MgY<sub>2</sub>Al<sub>7</sub> (P-4m2, No. 115) was studied in PET-OMat-S (machine-learned potential), where its atomic volume equals 20.6 Å3/atom. LaYO<sub>2</sub>H<sub>2</sub> (P-4m2, No. 115) ((2,2) superlattice) was studied in hybrid DFT (HSE06), where its atomic volume equals 13.6 Å3/atom. Within DFT (r2SCAN), ScYN<sub>2</sub> (Cmmm, No. 65) is found to have an atomic volume of 13.1 Å3/atom. Within hybrid DFT (HSE06), Ti<sub>2</sub>Au<sub>4</sub>Ni<sub>2</sub>B (I4/mmm, No. 139) is found to have an atomic volume of 14.9 Å3/atom. Within SevenNet-0+D3(BJ) (machine-learned potential), ordered CuAlSe<sub>0.5</sub>S<sub>0.5</sub>Te (C2, No. 5) ([010] axis strained uniaxially by +1.5%) is found to have an atomic volume of 23.0 Å3/atom. When InAs (F-43m) is measured, the volume is 27.79 Å³/atom (diffraction). Within GAM, rocksalt indium arsenide (Fm-3m, No. 225) is found to have an atomic volume of 25.8 Å3/atom. CaY<sub>2</sub>S<sub>3</sub>O (Cm, No. 8) was studied in DFT (r2SCAN), where its atomic volume equals 22.9 Å3/atom. Within DFT (PBEsol), MgAu<sub>2</sub>SiSe<sub>4</sub> (Pmn2<sub>1</sub>, No. 31) is found to have an atomic volume of 23.8 Å3/atom.